Calculated properties

Lu16Zr15SnO56 (space group Cm) | DFT-r2SCAN | density: 6.21 g/cm³ | energy above competing phases: 133 meV/atom | cohesive energy: 7.22 eV/atom
Ca2Pt2Pb (space group Fdd2) | DFT-r2SCAN | formation energy: -0.84 eV/atom
NbNiSi (013) surface (space group Pnma), spin-paired calculation | r2SCAN+rVV10 | surface energy: 2.88 J/m2
HoO(NO3) (space group Aem2) | optB86b-vdW | formation energy: -1.84 eV/atom
Nb₂C (211) surface (space group Pnma) | r2SCAN+rVV10 | work function: 4.40 eV
AgZn₂GaO₄ (space group I4̄2m) | DFT-r2SCAN | density: 6.15 g/cm³ | energy above competing phases: 79 meV/atom | cohesive energy: 3.95 eV/atom
Li₇NbO₆ (space group R3) | r2SCAN+rVV10 | computed band gap: 4.26 eV
Rb₂Se₃ (space group Cmc2₁) | r2SCAN+rVV10 | shear modulus: 10 GPa | Young's modulus: 25 GPa
Heusler ScAu₂In (110) surface | r2SCAN+rVV10 | surface energy: 1.31 J/m2
Pd₂Te (space group Pnma), interstitial F (Fᵢ) | DFT-r2SCAN (remark: with the framework broken) | binding energy of one added F atom: 1.54 eV
bixbyite In2O3 (space group Ia-3) | a search for hops corrected in HSE06 (with a learned potential, which alone relaxed some or all structures) | migration barrier for O by vacancies in all three directions, by HSE06: 0.81 eV
HfTaFe4 (space group P-3m1) | DFT-r2SCAN | largest atomic moment: 2.58 μB | magnetisation: 1.10 T | size of the spin polarisation at Fermi level: 31 % | lead of parallel spins over the best other order: 21 meV per magnetic atom
LiTaO3 (space group Pnma) | r2SCANh | formation energy: -2.85 eV/atom; vs experiment: LiTaO3 (rhombohedral, R3c): formation enthalpy -1416 kJ/mol, or -2.935 eV/atom (powder, 298 K, oxide melt solution calorimetry with thermochemical cycle)
Sr₇Cu₈TiO₁₆ (space group I4/mmm) | r2SCAN+U (remark: the magnetic order is undecided) | largest atomic moment: 0.80 μB | magnetisation: 0.03 T | size of the spin polarisation at Fermi level: 1 %
Ni₇FeTa₁₆O₄₈ (space group C2/m) | r2SCAN+U | net magnetic moment: 0.03 μB/atom
Y₁₅Ag₁₆GaSe₃₂ (010) surface (space group P1) | DFT-r2SCAN | surface energy: 0.47 J/m2
K2BeO2 (space group P21/c) | an optimally tuned hybrid | computed band gap: 6.32 eV
Zr₅Ga₃ (112) surface (space group I4/mcm) | DFT-r2SCAN | surface energy: 1.85 J/m2
ZrTa₅C₆ (space group C2/m), dilute Cl impurity | DFT-r2SCAN | heat of solution of Cl on C's site: 2.11 eV | heat of solution of Cl on C's site at saturation: 4.42 eV | change of volume by one atom of Cl on C's site: 12.1 Å³
SnTe5 (space group P-3m1) | r2SCAN+rVV10 | volume: 32.4 Å³/atom
Y₄AlSe₃ (100) surface (space group Pm3̄m) | DFT-r2SCAN (remark: on the Y2AlSe side of (100), next to Y) | barrier to splitting gaseous N2 in r2SCAN: 0.05 eV
YTaPt₆ (space group P4/mmm), interstitial Se (Seᵢ) | DFT-r2SCAN | volume that one added Se atom takes up: 31.6 Å³ | change of the cell's net moment with one Se atom added: 0.00 μB
alpha-Al₂O₃ (space group R3̄c) | RPA on RPBE's orbitals, for r2SCAN+rVV10's lowest face | surface energy by the RPA: 1.97 J/m²
HfTaN₃ (space group Pnma) | HSE06 with spin-orbit coupling where it matters, at 300 K | density-of-states mass of the holes in HSE06: 0.57 mₑ